GGA-PBE run on C5 Ca4 Fe3 [#12] finished: highest spin magnetic moment among all atomic sites = 1.820 μB
SCAN run on B2 C2 Cd3 Pb3 [#187], at 8 GPa finished: density of states within about 0.2 eV of the Fermi energy = 0.329 states/eV per atom
GFN1-xTB (tight binding) run on Co1 Ir1 Ni2 Si4 [#6], +2.4% biaxial strain in the (001) plane, other dimensions held (remark: doubtful: it relaxed to a cell whose proportions differ from the given one's by over 8%) finished: energy difference ΔE with respect to the unstrained lattice = 13.58 meV atom⁻¹, average in-plane stress (σxx + σyy)/2 (tensile > 0) = 6.012 GPa
GGA-PBE run on half-Heusler YPtBi finished: lowest ω_opt(Γ) (< 0 if imaginary) = 111.3 1/cm
PBE+U run on O1 Zn1, +0.8% uniaxial strain along [1-100] finished: energy difference ΔE with respect to the unstrained lattice = 0.235 meV atom⁻¹, longitudinal stress in uniaxial tension (+) or compression (−) = 1.056 GPa
PW91 run on Hg2 Mg3 S4 Se1 [#160], +1% biaxial strain in the (0001) plane finished: mean atomic volume = 25.6 Å³/atom
GGA-PBE run on 2H-GaAs, +1% biaxial strain in the (10-10) plane (remark: without LO-TO splitting) finished: top zone-centre optical mode = 254 1/cm [observed: GaAs (P63mc): highest zone-centre phonon = 267 cm⁻¹ (nanostructure, Raman scattering at room temperature)]
WC run on Fe1 I2, two-dimensional crystal finished: density of states within about 0.2 eV of the Fermi energy = 1.095 states/eV per atom, spin polarization near the Fermi level = -99.74 %, highest spin magnetic moment among all atomic sites = 3.462 μB
GGA-PBEsol run on Al1 Ga1 Li2 O4 [#164] finished: mean atomic volume = 10.3 Å³/atom
GGA-PBE run on Ag2 Au1 In1 [#225], on the lattice of Pd2AuIn finished: density of states within about 0.2 eV of the Fermi energy = 0.258 states/eV per atom, mean carrier speed at the Fermi energy = 13.63 10⁵ m/s
GGA-PBEsol run on Ba1 O6 Ru2 Sr1 [#123], -0.5% biaxial strain in the (001) plane finished: a = 3.927 Å, length of lattice vector c = 7.912 Å, mass density = 7.118 g/cm^3, avg. NN distance rNN = 2.125 Å, minimum first-shell coordination distance d_min of Sr = 2.740 Å, distance from Sr to its farthest first-shell neighbor = 2.777 Å
GGA-PBE run on Mn1 O6 Sr2 V1 [#123], at 4 GPa (remark: doubtful) finished: highest spin magnetic moment among all atomic sites = 2.395 μB
GGA-PBE run on CaMg2Bi2 [P-3m1], +0.5% biaxial strain in the (0001) plane finished: electron effective mass = 0.04 mₑ
GGA-PBEsol run on AlTaO4 [Pbcn], +1% uniaxial strain along [010] finished: electron effective mass = 0.86 mₑ
LDA run on wurtzite ZnS [#186] finished: mean atomic volume = 18.5 Å³/atom [observed: volume = 19.81 Å³/atom (diffraction)]
HSE06@PBE run on B2 CsCl, at 1 GPa finished: theoretical band gap Eg = 6.58 eV [observed: CsCl (CsCl type, Pm-3m) at ambient pressure: band gap = 8.3 eV (mostly low-temperature values)]
PBEsol+D3(BJ) run on ordered Si1.5Ge1.5N4 [#6], -0.75% biaxial strain in the (001) plane (remark: doubtful: it includes the strain energy of another functional's geometry) finished: energy difference ΔE with respect to the unstrained lattice = 1.895 meV atom⁻¹
HSE06@PBE run on Ge3 N4 [#159], -1.6% biaxial strain in the (0001) plane finished: theoretical band gap Eg = 4.02 eV
PET-OMat-S (machine-learned potential) run on Bi2 Li1 Na1 Se4 [#99] finished: heat of formation = -0.65 eV atom⁻¹
PBE+D3(BJ) run on Cd1 O6 Sn5 [#8] finished: electron effective mass = 0.44 mₑ
HSE06@PBE run on Pb2 S3 Se1 Zn2 [#156] finished: theoretical lowest direct band-gap energy E_dir = 2.039 eV
r²SCAN+rVV10 run on Ca1 Hf2 O5 [#63], -0.75% biaxial strain in the (001) plane finished: theoretical lowest direct band-gap energy E_dir = 5.295 eV
GGA-PBE run on Li1 Mn2 O4 Sc1 [#123], on the lattice of LiScFe2O4 finished: avg. NN distance rNN = 2.005 Å, average nearest-neighbor distance at the 4-coordinate Mn site = 1.883 Å
PET-OMat-S (machine-learned potential) run on NaAlSi [P4/nmm] finished: mean atomic volume = 21.0 Å³/atom [observed: volume = 21.03 Å³/atom (diffraction)]